Simulation summary

| crystal | symmetry | system | functional | mean atomic volume [Å^3/atom] | measured |
|---|---|---|---|---|---|
| La2 O2 Te1 | #139 | -1% (001) biaxial strain | PET-OMat-S (machine-learned potential) | 22.4 | unstrained La2 O2 Te1 (I4/mmm): volume = 22.13 Å³/atom (diffraction) |
| MgO (magnesium oxide) | #223 | -3% (001) biaxial strain | PET-OMAD-S (machine-learned potential) | 14.0 | unstrained MgO (Fm-3m): volume = 9.33 Å³/atom (298 K, diffraction) |
| LuScSi2O7 | C2/m | C2 order with 67% unlike pairs | DFT-PBEsol | 12.0 | - |
| SnReSe4 (tin rhenium selenide) | #10 | P = 1 GPa | rev-vdW-DF2 | 22.4 | - |
| Ge1 Ni1 Pt1 Si1 | #6 | P = 15 GPa | SCAN | 13.0 | - |
| RuPtNi2Al4 | R-3m | - | SevenNet-0 (machine-learned potential) | 13.1 | - |
| Sn | #194 | - | PET-OMat-S (machine-learned potential) | 36.8 | Sn (I41/amd): volume = 27.06 Å³/atom (298 K, diffraction) |
| Ge2 O8 Si1 Sn1 | #44 | P = 4 GPa | DFT-r2SCAN | 9.5 | - |
| wurtzite BeTe | #186 | -3.6% (0001) biaxial strain | DFT-PBE | 21.4 | - |
| Li1 Na1 Nb1 O6 Ta1 | #146 | - | SevenNet-0 (machine-learned potential) | 11.8 | - |
| GeSi3 | R3m | - | DFT-PBE | 21.2 | - |
| Tl2Ge2Cl3Br3 | P-4m2 | - | SevenNet-l3i5 (machine-learned potential) | 31.5 | - |
| SnGeSe4 | P21/c | - | DFT-PBEsol | 25.8 | - |
| LiMg7 | P-6m2 | - | CHGNet 0.3.0 (machine-learned potential) | 22.5 | - |
| Nb1 O8 Si1 Zr2 | #65 | - | SevenNet-l3i5 (machine-learned potential) | 11.6 | - |
| Ag2NiSn intermetallic | #225 | P = 12 GPa | DFT-PBEsol | 15.0 | - |
| RuCoAl2 intermetallic | #225 | - | DFT-PBEsol | 12.4 | - |
| tetragonal Zn3P2 | - | -1% (100) biaxial strain | DFT-PBEsol | 17.7 | unstrained Zn3P2 (P42/nmc): volume = 18.59 Å³/atom (diffraction) |
| Nb2CSn MAX phase | - | - | DFT-PBE | 16.2 | - |
| RhPtCu2Al8 intermetallic | #21 | - | MACE-MPA-0 (machine-learned potential) | 15.4 | - |
| In2 N1 P1 | #156 | - | PET-OMat-S (machine-learned potential) | 21.0 | - |
| Na2Hf3Cl8 (sodium hafnium chloride) | #166 | - | DFT-PBEsol | 21.2 | - |
| LaAlTa2S8 (lanthanum aluminum tantalum sulfide) | #8 | -1% (001) biaxial strain | DFT-PBE | 23.9 | - |
| Ta2NbSi6 (tantalum niobium silicide) | #21 | -1% (001) biaxial strain | DFT-r2SCAN | 14.2 | - |